First-principles data

K₂ZrGeSe₄ [I4̄2m] by DFT (r2SCAN) -> V/N 29.7 Å³/atom
PtBeSi₃ [R3m] by DFT (r2SCAN) -> V/N 16.1 Å³/atom
In₄NbMoS₄ [P6̄m2] by vdW-DF3-opt2 -> V/N 21.8 Å³/atom
Li₄Ga₃Si₃O₁₂Cl [P4̄3n] by r²SCAN+rVV10 -> V/N 13.1 Å³/atom
barium disulfide [I4/mcm] by r²SCAN+rVV10 -> V/N 27.3 Å³/atom; vs experimental value: BaS2 (C2/c): volume = 29.04 Å³/atom (diffraction)
SnSb₂Se₅ [C2/m] by HSE06+D3 -> V/N 25.2 Å³/atom
hexagonal trisodium bismuthide [P6₃/mmc] by DFT (r2SCAN) -> V/N 30.7 Å³/atom
K₃AlO₃ [C2/m] by DFT (r2SCAN) -> V/N 17.2 Å³/atom
calcium phosphorofluoridate [P2₁/m] by DFT (r2SCAN) -> V/N 13.1 Å³/atom
CeNi₂Zn [Fm3̄m] by DFT (PBEsol) -> V/N 15.5 Å³/atom; vs experimental value: CeNi2Zn (P63/mmc): volume = 15.09 Å³/atom (293 K, diffraction)
NaGeBr3 [Cc] by r²SCAN+rVV10 -> V/N 30.1 Å³/atom
Sr2GaNbO6 [I4/m] by DFT (r2SCAN) -> V/N 12.3 Å³/atom
CrSiAs [C2/m] by DFT (r2SCAN) -> V/N 14.2 Å³/atom
BaCa2Au4Bi [Pmmm] by DFT (r2SCAN) -> V/N 26.6 Å³/atom
CsMgTaO₄ [Pna2₁] by DFT (r2SCAN) -> V/N 20.3 Å³/atom
MgNiZn₂ [Fm3̄m] by DFT (PBEsol) -> V/N 13.5 Å³/atom
Ba7NiAl6Si7 [P-6m2] by DFT (r2SCAN) -> V/N 27.4 Å³/atom
alpha-germanium monotelluride [R3m] by DFT (r2SCAN) -> V/N 28.0 Å³/atom; vs experimental value: GeTe (Fm-3m): volume = 27.16 Å³/atom (diffraction)
sphalerite zinc(II) selenide by DFT (r2SCAN) -> V/N 22.8 Å³/atom; vs experimental value: volume = 22.76 Å³/atom (diffraction)
Na₂Li₃Hg₂Bi₅ [I4mm] by DFT (r2SCAN) -> V/N 25.8 Å³/atom
Zr3Be2C4 [R-3m] by r²SCAN+rVV10 -> V/N 11.0 Å³/atom
PbBrCl [Pnma] by r²SCAN+rVV10 -> V/N 29.1 Å³/atom
Li₅Sb₄ [I4/mmm] by r²SCAN+rVV10 -> V/N 20.6 Å³/atom
Ni₂H₃ [P3̄m1] by DFT (r2SCAN) -> V/N 5.8 Å³/atom